Task: estimate the r2SCAN meta-GGA result for Ir2YB2C (I4/mmm, tetragonal).
Answer: volume 12.5 Å^3/atom

Q: What does PBEsol give for HfO2: monoclinic HfO2 with 1 Si added, and 1 Hf and 2 O removed, in charge state +2, structure ba4361?
A: The energy referenced to the starting point is -0.54 eV.

Q: What does r2SCAN+rVV10 give for Na2HgCl4 (sodium tetrachloromercurate) (Pbam, orthorhombic)?
A: The magnetic moment is 0.00 μB per atom.

Q: What does r2SCAN meta-GGA give for cubic perovskite cesium calcium fluoride (Pm-3m, cubic)?
A: The mass per unit volume is 4.14 g/cm3, the signed distance to the hull of all other phases (positive above) is -11 meV per atom and the cohesive energy Ec is 4.82 eV per atom.

Task: estimate the r2SCAN meta-GGA result for B2 AuMg.
Answer: volume 17.5 Å^3/atom
As measured, it has a volume of 17.48 Å³/atom (diffraction).

Task: estimate the r2SCAN meta-GGA result for a (1 0 1) slab of RhBa (Pnma, orthorhombic).
Answer: surface energy 0.51 J/m²

Task: estimate the r2SCAN+rVV10 result for CsPdPtS3 (C2/m).
Answer: calculated bandgap 1.57 eV

Q: What does r2SCAN meta-GGA give for SnO2 (Pnma)?
A: The volume is 13.2 Å^3/atom.
Experiment gives SnO2 (P42/mnm) a volume of 11.97 Å³/atom (diffraction).

Task: estimate the HSE06 hybrid DFT result for alpha-zinc chloride.
Answer: calculated direct band gap 5.49 eV

Task: estimate the HSE06 hybrid DFT result for PbBiO2I (lead bismuth oxyiodide) (I4mm, tetragonal).
Answer: calculated bandgap 2.54 eV
In the lab, PbBiO2I (alloy, I4/mmm) shows a band gap of 2.34 eV (optical absorption).

Task: estimate the r2SCAN meta-GGA result for BaAl3 (R-3m).
Answer: magnetic moment 0.00 μB per atom

Q: What does r2SCAN+rVV10 give for cubic potassium hexabromostannate?
A: The formation energy per atom is -1.35 eV per atom.
Experiment gives K2SnBr6 (phase not stated) a formation enthalpy of -1218 kJ/mol (298 K).

Task: estimate the PBE-D3(BJ) result for AlPO4 with ATO topology at 360 K and 2.5 bar.
Answer: relative energy (quartz form = 0) 8.06 kJ/mol per T

Task: estimate the DFT (PBE) result for Pd (palladium) (Fm-3m, cubic) (spin-paired calculation).
Answer: mass per unit volume 11.53 g/cm3, cohesive energy Ec 3.71 eV per atom and DOS at the Fermi level 2.57 per eV per atom
In experiments on Pd (Fm-3m), the density is 12.02 g/cm³ (at STP) and the cohesive energy is 3.89 eV per atom (tabulated as surface binding energy, taken equal to cohesive energy).

Task: estimate the rev-vdW-DF2 result for SmSI (R-3m, rhombohedral).
Answer: formation energy per atom -1.86 eV per atom

Task: estimate the r2SCAN result for a solid solution of 10 mol% CdTe in ZnTe, P-doped at a level of 10^17.05 cm⁻³, grown under hydrogen (10^0 bar, 750 °C, anion share 0.4) and thermally annealed at 400 °C.
Answer: log10 hole carrier concentration (cm-3) 17.65, thermal ionisation energy of the acceptor 0.0452 eV and supersaturation in energy terms -0.998 eV